According to PBEsol, tetragonal AlMoTaTi (space group P4mm) has a K_0 of 169 GPa.
At the SCAN level, rhombohedral NaNCO (space group R3m) shows a formation energy per atom of -1.09 eV/atom. When it is measured, the formation enthalpy is -405 kJ/mol (298.15 K, critically evaluated thermochemical data).
At the LAK level, tetragonal Zn₂SeTe (space group P4̄m2) shows a calculated minimum direct energy gap of 1.856 eV. When ZnSe0.5Te0.5 (alloy, F-43m) is measured, the band gap is 2.3 eV.
At the PBEsol level, hexagonal GaAg (space group P6̄m2) shows a theoretical density of 8.913 g/cc, an average nearest-neighbor distance ⟨d_NN⟩ of 2.767 Å, a lattice constant a of 2.964 Å, a c-axis lattice parameter of 4.350 Å and a mean Ga-site bond distance (CN = 12) of 2.865 Å.
According to LDA, cubic LiNa₇S₄ (space group P4̄3m) has a mean atomic volume of 21.2 A^3/atom.
At the PBEsol level, GaP ((111) plane strained biaxially by -1%) shows a low-frequency dielectric constant of 12.5. In the lab, unstrained GaP (zincblende, F-43m) shows a static permittivity of 11.1 (300 K).
According to optB86b-vdW, B2 CuPd has an elastic modulus C44 of 95.93 GPa, a ħω_p (directional average) of 5.834 eV, a direction-averaged ρλ of 9.368 10⁻¹⁶ Ω m² and a polycrystalline Poisson's ratio ν (Hill average) of 0.366.
At the PBEsol level, Pd (space group Fm-3m) (at 4 GPa) shows a lattice constant a of 3.851 Å, a theoretical density of 12.38 g/cc, an average nearest-neighbor distance ⟨d_NN⟩ of 2.723 Å, a minimum first-shell coordination distance d_min of Pd of 2.723 Å, a longest center-to-vertex distance in the Pd coordination polyhedron of 2.723 Å and a relative volume variation of -1.844 %. As measured, Pd (Fm-3m) at ambient pressure has a density of 12.02 g/cm³ (at STP). As measured, Pd (fcc, Fm-3m) at ambient pressure has a = 3.89 Å (298 K).
At the r²SCAN level, Mo shows a mean density of states in a window of roughly ±0.2 eV centred on E_F of 0.564 states/eV per atom and an average band velocity magnitude at E_F of 8.256 10⁵ m/s.
According to HSE06@PBE, cooperite (PtS) (external pressure of 5 GPa) has a calculated minimum direct energy gap of 1.745 eV. In experiments on PtS (tetragonal, B17, P42/mmc), the band gap is 0.64 eV (polycrystal, thermal gap, p-type).
At the PBE0@PBE level, antifluorite Li2Se (space group Fm-3m) shows a calculated band gap of 4.47 eV.
At the GW (G0W0 from PBEsol) level, KTaO3 (space group Pm-3m) shows a calculated minimum direct energy gap of 4.063 eV. As measured, it has a smallest direct gap of 4.15 eV (295 K, spectroscopic ellipsometry).